TaRu5 (P-62m, no. 189) was studied in r2SCAN, where its volume equals 14.2 Å³/atom. Within r2SCAN, SrBi2PdO6 (R3, no. 146) is found to have a volume of 15.0 Å³/atom. Within r²SCAN+rVV10, Rb4Ta2S11 (Pca21) is found to have a volume of 27.3 Å³/atom. Within r2SCAN, Ba3CuGa2 (C2/c, no. 15) is found to have a volume of 33.3 Å³/atom. Within r2SCAN, Dy3Sc2S7 (C2/m, no. 12) is found to have a volume of 21.1 Å³/atom. Cs2Mg5Pb3 (I4/mmm, no. 139) was studied in r2SCAN, where its volume equals 32.7 Å³/atom. MnPd8Zn2 (C2/m, no. 12) was studied in r2SCAN, where its volume equals 14.6 Å³/atom. Within r2SCAN, Ba16Rh3Au5 (Cm, no. 8) is found to have a volume of 46.9 Å³/atom. Within r²SCAN+rVV10, RbBeP (Pnma) is found to have a volume of 24.2 Å³/atom. AgBiSnSe4 (Imma, no. 74) was studied in r²SCAN+rVV10, where its volume equals 27.6 Å³/atom. ScCuIn (Pmma) was studied in r2SCAN, where its volume equals 18.6 Å³/atom. Within r2SCAN, Sc3Ga3Si (Imm2) is found to have a volume of 18.9 Å³/atom. Within r2SCAN, Tm3PbC (Pm-3m, no. 221) is found to have a volume of 22.2 Å³/atom. Li4AlRh3O8 (R-3m, no. 166) was studied in r2SCAN, where its volume equals 9.1 Å³/atom. Within r²SCAN+rVV10, K2TeI2Cl4 (I4/m, no. 87) is found to have a volume of 32.9 Å³/atom. Within r²SCAN+U+rVV10, Tl5CrBr8 (Cmmm, no. 65) is found to have a volume of 38.5 Å³/atom. Within r²SCAN+rVV10, K3CePa2Te6 (C2/m, no. 12) is found to have a volume of 36.4 Å³/atom. HfTaNi6 (P-6m2) was studied in r2SCAN, where its volume equals 12.3 Å³/atom. Cs2CdBr3Cl (Immm, no. 71) was studied in r²SCAN+rVV10, where its volume equals 36.4 Å³/atom. La6Bi2SbSe3 (C2/m, no. 12) was studied in r²SCAN+rVV10, where its volume equals 31.9 Å³/atom. Y4RhSe2S (P2/m, no. 10) was studied in r2SCAN, where its volume equals 23.5 Å³/atom. Within r2SCAN, Mn3Pd12Zn (P4/mmm, no. 123) is found to have a volume of 14.8 Å³/atom. Within r2SCAN, Ca2NiGa2 (C2/m, no. 12) is found to have a volume of 21.8 Å³/atom. Within r2SCAN, AgPd(SO4)2 (P-1, no. 2) is found to have a volume of 11.9 Å³/atom. YNi4As2 (R-3m, no. 166) was studied in r2SCAN, where its volume equals 14.2 Å³/atom. In experiments on K3Sb2(NO3)2F7 (C2/m), the volume is 15.31 Å³/atom (diffraction). Within r2SCAN, K3Sb2(NO3)2F7 (C2/m, no. 12) is found to have a volume of 15.0 Å³/atom. Within r2SCAN, PuPd2Si2 (I4/mmm, no. 139) is found to have a volume of 17.3 Å³/atom. Y2Pd3Ag4 (C2/m, no. 12) was studied in r2SCAN, where its volume equals 18.5 Å³/atom. Experiment gives Ba2Cu7(AsO4)6 (P-1) a volume of 12.82 Å³/atom (diffraction). Within r2SCAN, Ba2Cu7(AsO4)6 (P-1, no. 2) is found to have a volume of 12.9 Å³/atom. Within r²SCAN+rVV10, NaLiZn2Cl6 (C2/c, no. 15) is found to have a volume of 22.4 Å³/atom. AlNSBr3 (P21/c) was studied in r²SCAN+rVV10, where its volume equals 26.9 Å³/atom. In the lab, Cs3Hf2P5S18 (Cc) shows a volume of 27.99 Å³/atom (180 K, diffraction). Within r²SCAN+rVV10, Cs3Hf2P5S18 (Cc, no. 9) is found to have a volume of 27.9 Å³/atom.